Crystal; Space group; System; Method; Remark; Result; observed
Y2SSe2; No. 63; neutral yttrium monovacancy (6-fold site), 30-atom supercell, elemental reference states; HSE06; doubtful: it includes the strain energy of another functional's geometry; energy of formation 7.56 eV; -
LaSe2; No. 12; neutral fluorine at an interstitial site, Se-rich environment, 24 atoms per supercell; PBEsol+D3(BJ); doubtful: it includes the strain energy of another functional's geometry; energy of formation -2.59 eV; -
ilmenite MgTiO3; -; copper-on-titanium substitution, with 7.14% copper; AK13; -; "total magnetization of the cell 0.997 μB; largest atomic spin magnetic moment 0.445 μB"; -
Ni2AuInSb(11-20) slab; No. 156; 4.2 Å slab; HSE06; doubtful: it includes the strain energy of another functional's geometry; E_surf 1.02 J/m²; -
ScRhAs; P-62m; (10-10) surface, 11.4 Å film; HSE03; -; calculated band-gap energy 0.00 eV; -
Ta5Mo2; C2/m; (001) surface, 7.2 Å film; r2SCAN+SOC; -; DOS within ~0.2 eV of EF 1.023 states/eV per atom; -
NiSb2(0 0 1) slab; No. 205; 6.2 Å slab; HSE06; -; calculated band-gap energy 0.00 eV; -
Na2Sc2Ti3SnO12; R3; -; PBEsol; -; volume per atom 11.1 A^3/atom; -
PbSnS2; No. 12; neutral tin monovacancy (site 3 of 3), 48-atom supercell, elemental reference states; vdW-DF3-opt2; doubtful: it includes the strain energy of another functional's geometry; energy of formation 1.40 eV; -
Hf3Si; I4/mmm; (100) surface, 4.1 Å film; LDA; -; WF 3.41 eV; -
CaHfN2; R-3m; -; SevenNet-0 (machine-learned potential); -; volume per atom 13.2 A^3/atom; -
MgMoPt6; No. 123; neutral molybdenum-on-platinum antisite (next to 4 Mg and 8 Pt), 32-atom supercell, elemental reference states; PBEsol; -; energy of formation 1.78 eV; -
GeSi13; P1; neutral Ge-on-Si antisite (site 7 of 7), 42-atom cell, Ge-rich; r²SCAN; -; energy of formation 0.03 eV; -
MgLa2O4(1 1 0) slab; No. 64; 5.0 Å slab; PBEsol; -; E_surf 1.11 J/m²; -
Ti2C; P-3m1; -; SevenNet-0 (machine-learned potential); -; formation energy from the elements -0.74 eV/atom; -
In5GaP5As; Cm; -; PBEsol+D3; -; "calculated max. energy gap near EF 0.396 eV; calculated energy of the lowest unoccupied state relative to the highest occupied state 0.396 eV"; -
LaRuFeSi2; I-4m2; -; r²SCAN; -; "lattice parameter along the a axis 4.139 Å; cell length c 9.974 Å"; -
HfBi2Sb; No. 36; -; OFR2; doubtful: it includes the strain energy of another functional's geometry; enthalpy of mixing ΔH_mix from the Cmcm end members HfBi3 and HfSb3 -2.114 meV atom⁻¹; -
Rb2CuTaSe4; No. 70; -; HSE06; -; calculated band-gap energy 2.93 eV; -
Li2O; No. 136; nitrogen-on-oxygen substitution, substituted fraction x = 1/8; r²SCAN; doubtful; calculated max. energy gap near EF 1.679 eV; undoped Li2O (Fm-3m): optical gap 6.6 eV (optical absorption)
Mg2Cd3S3Se2; No. 8; -; r²SCAN; -; "lattice parameter along the a axis 7.213 Å; length of lattice vector b 4.164 Å; cell length c 17.25 Å"; -
Zr4Ti4Cu3Ag; Cm; -; r²SCAN; -; volume per atom 17.8 A^3/atom; -
La3Cu; No. 123; gadolinium-on-lanthanum substitution (12-fold site), substituted fraction x = 1/24; LDA+U+SOC; -; "DOS within ~0.4 eV of EF 1.274 states/eV per atom; total magnetization of the cell 7.888 μB; largest atomic spin magnetic moment 7.034 μB; maximum absolute local orbital moment 0.002 μB"; -
FrK2As(1 1 0) slab; No. 225; 11.7 Å slab; HSE06; -; ionization potential 2.38 eV; -